First-principles data

Calculations on MgZnO4H4 in No. 164 with rev-vdW-DF2 yield a density of 3.20 g/cm³ and an energy above competing phases of 27 meV/atom.
Calculations on NbLiCs2S4 in No. 5 with DFT-r2SCAN yield a net moment of 0.0 μB per atom.
Calculations on Rh3Ru3Pr2B4 in No. 191 with r2SCAN+rVV10 (remark: 4f moments left out) yield a net moment of 0.0 μB per atom.
Calculations on Th2As2O in No. 14 with DFT-r2SCAN yield a shear modulus of 40 GPa and a Young's modulus of 106 GPa.
Calculations on MgCuZn in P63/mmc with r2SCAN+rVV10 yield a volume of 15 Å³ per atom.
With DFT-HSE06, we obtain for Zn3Li3Sb2As in No. 44 a computed band gap of 1.2 eV.
Calculations on ReCaCN in No. 186 with DFT-PBE yield a volume of 12 Å³ per atom.
Calculations on InCdPd4Na2 in No. 123 with DFT-r2SCAN yield a net moment of 0.0 μB per atom.
With a learned potential, which relaxed it where DFT didn't, we obtain for GaNb2ScB4 in No. 47 a volume, as a learned potential alone relaxes it of 11.04 Å³ per atom, a formation energy, as a learned potential alone relaxes it of -0.700 eV per atom and an energy above rivals, as a learned potential alone relaxes it of 141 meV per atom.
Measurements on InNaTe2 (I4/mcm) find a volume of 31.53 Å³/atom (diffraction). Calculations on InNaTe2 in No. 33 with r2SCAN+rVV10 yield a volume of 38 Å³ per atom.
With DFT-r2SCAN, we obtain for In3MgSr in No. 119 a share of sunlight that a flat surface absorbs of 42 %, a plasmonic quality −ε1/ε2 at 555 nm of 0.13, a reflectance at 555 nm of 58 %, a transmittance of daylight through a film 10 nm thick of 18 %, a contrast of the reflectance between polarisations at 555 nm of 6 points and a ratio of the second-greatest to the greatest of the three principal plasma energies of 1.
With DFT-PBEsol, we obtain for PdLaSb in No. 216 (temperature: 300) a lattice thermal conductivity in its best direction at 300 K by the Boltzmann equation in PBEsol of 2.39 W/(m K), a mean lattice thermal conductivity with one isotope of each element at 300 K by the Boltzmann equation in PBEsol of 2.41 W/(m K), a share of the heat-carrying phonons' scattering that is by four-phonon collisions at 300 K by the Boltzmann equation in PBEsol of 12 % and a free path beyond which half of the heat is carried at 300 K by the Boltzmann equation in PBEsol of 14.2 nm.
With DFT-r2SCAN, we obtain for SnHfLi in No. 194 a net moment of 0.0 μB per atom.
With Boltzmann equation in PET-MAD, on a structure that the potential relaxed and DFT didn't, we obtain for AlCoLi2O4 in No. 166 (temperature: 300) a share of the lattice thermal conductivity that is tunnelling between modes at 300 K by the Boltzmann equation in a learned potential of 3 %, a share of the heat-carrying phonons' scattering that is by four-phonon collisions at 300 K by the Boltzmann equation in a learned potential of 18 % and a free path beyond which half of the heat is carried at 300 K by the Boltzmann equation in a learned potential of 15.0 nm.
Calculations on Mo3CsS3 in No. 176 (wavelength: 633, thickness: 10) with r2SCAN+rVV10 yield a least plasma energy over polarisations of 0.00 eV, a width of the clear window above the lowest plasmon of 1.26 eV, a reflectance at 633 nm of 32 %, a plasmonic quality −ε1/ε2 at 633 nm of 0.00, a lightness L* of 65 and a redness a* of 0.00.
With DFT-PBEsol, we obtain for Al2Ga2Li in No. 139 a density of 3.62 g/cm³ and a states at Fermi level of 0.19 per eV per atom.
Calculations on K2AgAsCl6 in I4/m with r2SCAN+rVV10 yield an energy of formation of -1.4 eV per atom.
Calculations on Bi2Ca in No. 63 with DFT-r2SCAN yield a width of the hyperbolic range of photon energy of 0.55 eV, a chroma C* of 5, a lightness L* of 79, a redness a* of 5, a yellowness b* of 0.00 and a least plasma energy over polarisations of 1.75 eV.
Calculations on TiSnS2 in R-3m with DFT-PBEsol yield a phonon-limited resistivity at 300 K along the best direction of 27.81 μΩ cm, a ratio of the highest to the lowest resistivity by direction of 1.39, a phonon-limited resistivity at 77 K by Ziman's formula of 5.60 μΩ cm, a rise of the phonon-limited resistivity with temperature at 300 K of 0.36 % per K, a Drude lifetime of the electrons at 300 K of 5.7 fs and a plasma energy in PBEsol of 5.30 eV.
With r2SCAN+rVV10, we obtain for LiNbO3-type SnZnO3 an energy of formation of -1.8 eV per atom.
With DFT-r2SCAN, we obtain for Hg4MgCa3 in No. 229 a density of 7.81 g/cm³, an energy above competing phases of 45 meV/atom, a cohesive energy of 1.71 eV/atom and a states at Fermi level of 0.52 per eV per atom.
Measurements on SnZr3 (Pm-3n) find a volume of 22.31 Å³/atom (diffraction). Calculations on SnZr3 in No. 63 with DFT-r2SCAN yield a volume of 22 Å³ per atom.
Calculations on CaPt4Cd4 in I4/mmm with DFT-PBE yield a density of 12.56 g/cm³, an energy above competing phases of 231 meV/atom, a cohesive energy of 3.30 eV/atom and a states at Fermi level of 0.34 per eV per atom.
With DFT-r2SCAN, we obtain for Si10O19 in No. 1 a volume of 15 Å³ per atom.